Computed values

crystal  space group  measured  method  result
SrPtAu2In  Imm2  -  r2SCAN meta-GGA  heat of formation -0.63 eV/atom
In4Se3  Pnnm  Young's modulus 47 GPa (ultrasonic pulse-echo), Poisson's ratio 0.25 (powder, ultrasonic sound velocities)  r2SCAN+rVV10  shear modulus G 18.4 GPa; Young's modulus (Y) 46.7 GPa; Poisson's ratio 0.27; density 5.96 g cm⁻³; K 32.8 GPa; universal anisotropy index A^U 0.86
Na3Ca2OsO6  C2/m  -  r2SCAN meta-GGA  single-crystal elastic constant C44 33.1 GPa; single-crystal elastic constant C55 41.7 GPa; single-crystal elastic constant C66 65.3 GPa; single-crystal elastic constant C15 0.5 GPa; single-crystal elastic constant C25 -6.2 GPa; single-crystal elastic constant C35 -5.2 GPa
Ba4CuInS6  P21/c  -  r2SCAN+rVV10  single-crystal elastic constant C11 57.1 GPa; single-crystal elastic constant C12 27.6 GPa; single-crystal elastic constant C13 21.7 GPa; single-crystal elastic constant C22 64.8 GPa; single-crystal elastic constant C23 28.6 GPa; single-crystal elastic constant C33 79.6 GPa
La8PtAu2  C2/m  -  r2SCAN meta-GGA  single-crystal elastic constant C11 58.0 GPa; single-crystal elastic constant C12 28.6 GPa; single-crystal elastic constant C13 30.9 GPa; single-crystal elastic constant C22 61.2 GPa; single-crystal elastic constant C23 39.0 GPa; single-crystal elastic constant C33 57.8 GPa
Sc2Al3Si2  C2/m  -  r2SCAN meta-GGA  shear modulus G 78.0 GPa; Young's modulus (Y) 187 GPa; Poisson's ratio 0.20; density 3.18 g cm⁻³; K 102 GPa; universal anisotropy index A^U 0.14
LaFePoO6  P-31c  -  r2SCAN+U  EFG V_zz (Po) 5.46 ×10²¹ V/m²; polonium electric field gradient (EFG) asymmetry parameter 0.00; EFG V_zz (O) 10.4 ×10²¹ V/m²; oxygen electric field gradient (EFG) asymmetry parameter 0.45; unsigned quadrupole coupling constant (QCC) of O 6.44 MHz; maximum oxygen nuclear quadrupole resonance (NQR) frequency 1.86 MHz
YRu2Ge2B  P4/mmm  -  r2SCAN meta-GGA  unscreened Drude plasma energy 4.37 eV; lowest of the three principal unscreened plasma energies 3.73 eV; lowest plasmon excitation energy 15.61 eV; α_s (opaque sample) 48 %; VLT (10 nm film) 38 %; spectral width of the hyperbolic regime 0.00 eV